First-principles data

At the PBEsol level, the (101̄0) surface of melonite (NiTe₂) (16.6 Å thin film) (remark: doubtful) shows a density of states within about 0.2 eV of the Fermi level of 0.579 states/eV per atom. At the HSE06@PBE level, the (010) surface of InGa2P3 (Imm2) (17.7 Å film) shows an ionization potential of 5.68 eV. At the r2SCAN level, Cu2Ag4GaSn (Amm2) shows a density of states within about 0.4 eV of the Fermi level of 0.289 states/eV per atom. At the PBEsol level, monoclinic Ti₅Ni₂PdSi₈ (Pm) shows a mean distance from Pd to its 6 nearest neighbours of 2.471 Å and a mean distance from Ni to its 6 nearest neighbours of 2.395 Å. According to PET-MAD-S 1.6 (machine-learned potential), trigonal In₃PSb₂ (P3m1) (remark: without LO-TO splitting) has a highest zone-center phonon frequency of 297 cm⁻¹. At the PET-OMAD-S (machine-learned potential) level, SnSb2S2Te2 (R3m) (remark: doubtful: it includes the strain energy of another functional's geometry) shows a formation energy of -0.21 eV per atom. At the PBEsol level, MgCd2Zn2HgO6 (Cm) shows a volume of 14.0 Å³ per atom. According to PBEsol, an Au_Zn center in rhombohedral Mg₄ZnO₅ (R3̄m) (1-in-4 replacement) (remark: doubtful) has a net spin moment of the cell of 1.001 μB and a largest spin moment on one atom of 0.489 μB. At the r²SCAN+D3(BJ) level, hexagonal BiTeF (P6₃mc) shows a lattice constant a of 4.161 Å and a lattice constant c of 10.80 Å. At the LDA level, rhombohedral TaS₂ (R3̄m) shows a density of states within about 0.4 eV of the Fermi level of 0.443 states/eV per atom. At the HSE06 level, cubic BP shows a calculated band gap of 2.06 eV. Experimentally, it has a band gap of 2.0 eV (300 K). According to PBEsol, the (110) surface of LaPtGe (I41md) (4.5 Å film) has a surface energy of 1.11 J/m². At the MACE-MPA-0 (machine-learned potential) level, YSc6N7 (R-3m) shows a bulk modulus of 183 GPa. According to PBEsol, a (0001)-cut slab of TaSi₂ (approximately 9 Å thick) has a density of states within about 0.2 eV of the Fermi level of 0.741 states/eV per atom. According to r2SCAN, the (001) rutile VO₂ surface (5.6 Å thin film) has a work function of 4.99 eV. Experiment gives VO2 (P21/c) a work function of 4.81 eV. At the PBE level, Sb substituting for Si (10-fold site) in CoNiSi4 (Pmmn) (1 in 16) shows a density of states within about 0.4 eV of the Fermi level of 0.183 states/eV per atom. At the MACE-MPA-0+D3(BJ) (machine-learned potential) level, a 2D form of orthorhombic MgSn₃O₄ (Pmm2) (N = 2 layers) shows a cleavage energy of 0.60 J/m². At the PBEsol level, the (112̄0) trigonal MgZnTe₂ surface (P3m1) (8.8 Å thin film) shows an ionization potential of 5.62 eV. At the r²SCAN+rVV10 level, 3R-GaSe shows a calculated band gap of 1.20 eV. Experimentally, it has a band gap of 2.0 eV. According to HSE06@PBE, the (110) tetragonal BNbO₄ surface (I4₁/amd) (8.7 Å thin film) has an ionization potential of 9.08 eV. At the PBE level, L12 Fe₃Ge shows a volume of 12.0 Å³ per atom. When Fe3Ge (P63/mmc) is measured, the volume is 12.21 Å³/atom (diffraction). At the PBEsol level, orthorhombic Ti₃SiO₈ (Immm) (remark: doubtful: the cell and its end members may not have kept one structure) shows an energy of mixing from TiO2 and SiO2 in the P42/mnm structure of 40.99 meV/atom. At the r2SCAN level, a Hg_Al center in trigonal In₂Ga₃AlAs₆ (P3m1) (1-in-4 replacement) (remark: doubtful: the moment doesn't fit the electron count, so bands are partly filled on this k-mesh) shows a net spin moment of the cell of 0.556 μB and a largest spin moment on one atom of 0.049 μB. According to r²SCAN+D3(BJ)-ATM, the (101̄0) trigonal Cd₅MgS₅Se surface (P31m) (6.2 Å thin film) has a calculated smallest direct gap of 2.586 eV.